First-principles data

r2SCAN gives CaHf2(CN2)2N2 (R-3m, No. 166) a V/N of 12.9 A^3/atom.
r2SCAN+rVV10 gives 2H-vanadium diselenide a V/N of 20.6 A^3/atom.
HSE06 predicts that Y13HfGe7Se7 (C2, No. 5) has a V/N of 24.3 A^3/atom.
r2SCAN gives ScHf7N10 (Pm) a V/N of 12.8 A^3/atom.
r2SCAN gives MgGeAs2 (I-42d) a V/N of 24.7 A^3/atom.
r2SCAN gives Co5Pt4 (I4/mmm, No. 139) a V/N of 13.1 A^3/atom.
rev-vdW-DF2 predicts that Sb2SiTe4 (R-3m) has a V/N of 30.4 A^3/atom.
r2SCAN predicts that PtGe (P63/mmc) has a V/N of 17.1 A^3/atom. When PtGe (Pnma) is measured, the volume is 16.08 Å³/atom (diffraction).
r2SCAN+U gives Cs6InGaNb8W8O48 (P1) a V/N of 15.8 A^3/atom.
r2SCAN+rVV10 predicts that Ru3BiSb5 (Pmn21) has a V/N of 21.7 A^3/atom.
r2SCAN gives Gd8OsTa7O32 (C2, No. 5) a V/N of 12.6 A^3/atom.
r2SCAN predicts that Cs2SnF4 (Pmmn) has a V/N of 27.7 A^3/atom.